crystal & space group & case & theory & remark & result & lab value \\
\hline
La$_6$Sc$_2$SO & Fm$\bar{3}$m & - & r2SCAN & - & DOS near E$_F$ (about ±0.4 eV) 1.182 states/eV per atom; highest Γ-point phonon frequency of the simulation cell 324.3 1/cm & - \\
ZrPtPd$_2$ & P4/mmm & - & HSE06 & - & calculated band gap 0.0 eV & - \\
barium disulfide (BaS$_2$) & Immm & +3.6% biaxial strain in the (010) plane, other dimensions held & GAM & - & lowest Γ-point phonon frequency excluding acoustic modes (imaginary reported as negative) 78.96 1/cm & - \\
strontium metavanadate (SrV$_2$O$_6$) & C2/m & - & r2SCAN+D3(BJ)-ATM & - & calculated band gap 2.8 eV & - \\
hcp Pb & P63/mmc & - & PET-OMat-S (machine-learned potential) & - & average volume per atom 32 Å³ per atom & volume = 29.31 Å³/atom (diffraction) \\
B2 MnPd & Pm$\bar{3}$m & +1% biaxial strain in the (110) plane & HISS & not the ground state & calculated band gap 0.0 eV & unstrained MnPd (P4/mmm): band gap = 0 eV (metallic, no gap) \\
elemental chlorine (Cl) & R$\bar{3}$m & - & B3LYP & - & calculated band gap 3.9 eV & - \\
NiAg$_2$In & I4/mmm & on the lattice of AuAg2In & r2SCAN & - & magnetization M 0.0 μB/atom & - \\
Mg$_2$Zn$_3$Se$_2$Te$_3$ & R3m & - & r2SCAN+D4 & - & average volume per atom 28 Å³ per atom & - \\
ordered In$_{0.6}$Al$_{0.4}$P & R3m & - & PBEsol & doubtful & ε$_∞$ (isotropic average) 9.831; lattice thermal conductivity (κ$_{xx}$ + κ$_{yy}$ + κ$_{zz}$)/3 at 300 K 25.57 W/(m·K); lattice thermal conductivity perpendicular to the c axis at 300 K 30.83 W/(m·K); isotropic average of the lattice thermal conductivity tensor at 300 K in the absence of isotopic disorder 25.64 W/(m·K); static refractive index n(0) averaged over directions 3.135 & - \\
La$_2$LiCuZn$_4$ & Amm2 & - & PET-MAD-S 1.6 (machine-learned potential) & - & bulk modulus B 55 GPa & - \\
ordered AuMg$_{0.5}$Zn$_{0.5}$ & P4/mmm & - & HSE06 & doubtful & mean Fermi velocity ⟨v$_F$⟩ 14.43 10⁵ m/s & - \\
In$_2$Al$_3$As$_3$P$_2$ & R3m & at 4.5 GPa & PBEsol & - & lowest Γ-point phonon frequency excluding acoustic modes (imaginary reported as negative) 37.49 1/cm; ε$_∞$ (isotropic average) 9.808; static refractive index n(0) averaged over directions 3.132; n$_e$ − n$_o$ 0.035 & - \\
Ti$_3$GeO$_8$ & P$\bar{4}$m2 & - & PET-OMAD-S (machine-learned potential) & - & average volume per atom 23 Å³ per atom & - \\
MgAu$_2$ZnAl & P3m1 & - & HSE06 & - & E$_{form}$ -0.4 eV/atom & - \\
L11 PtCu & R$\bar{3}$m & - & PBEsol & without LO-TO splitting & maximum zone-center phonon frequency (no LO-TO splitting) 244 1/cm & - \\